Simulation summary

At the DFT (LDA) level, the ordered TiGe0.5Si1.5(100) surface (space group No. 5) (film thickness 4.2 Å) shows a calculated E_g of 0.00 eV. At the PBE+D3 level, the (11-20) surface of Ga2Al3As4Sb (space group R3m) (8.2 Å film) shows a calculated E_g of 0.94 eV. At the optB88-vdW level, a 2D form of ordered W0.5Mo0.5O3 (space group No. 38) (1 monolayer) shows a calculated E_g of 0.00 eV. According to r2SCAN+SOC, the VTaC2(110) surface (space group No. 123) (film thickness 8.6 Å) has a calculated E_g of 0.00 eV. At the HSE03 level, the ordered Sc0.75In0.25N(100) surface (space group No. 139) (film thickness 4.5 Å) shows a calculated E_g of 2.04 eV. At the DFT-PBEsol level, the Ni2Cu3(110) surface (space group No. 139) (film thickness 3.5 Å) shows a calculated E_g of 0.00 eV. At the HSE06@PBE level, the ordered Cd0.5Zn0.5Se(11-20) surface (space group No. 160) (film thickness 10.3 Å) shows a calculated E_g of 2.34 eV. When bulk Cd0.5Zn0.5Se (alloy, F-43m) is measured, the band gap is 2.1 eV (experimental value quoted from Adachi's 2009 compilation). According to HSE06@PBE, the (100) surface of SiGeO4 (space group Cmmm) (12.3 Å film) has a calculated E_g of 4.45 eV. At the optB88-vdW level, ordered Hg0.5Zn0.5S0.5Se0.5 (space group No. 156) shows a calculated E_g of 0.19 eV. According to r2SCAN+rVV10, the TaVO5(010) surface (space group No. 11) (film thickness 3.7 Å) has a calculated E_g of 2.27 eV. According to DFT-PBEsol, B4P2AsBi (space group No. 25) has a calculated E_g of 0.00 eV. According to BLYP, Pt6Si2Ge (space group No. 174) has a calculated E_g of 0.00 eV. According to DFT-PBEsol, Ti3Co3GeSi2 (space group P-62m) has a calculated E_g of 0.00 eV. At the DFT-PBEsol level, the PbSnS2(100) surface (space group No. 12) (film thickness 20.6 Å) shows a calculated E_g of 0.40 eV. As measured, bulk PbSnS2 (Pnma) has an optical gap of 1.05 eV. According to GW (G₀W₀@PBE), ordered Sc0.5Al0.25In0.25N (space group No. 25) has a calculated E_g of 2.44 eV. At the DFT-PBEsol level, ordered CdS0.25Te0.25Se0.5 (space group No. 6) shows a calculated E_g of 0.40 eV.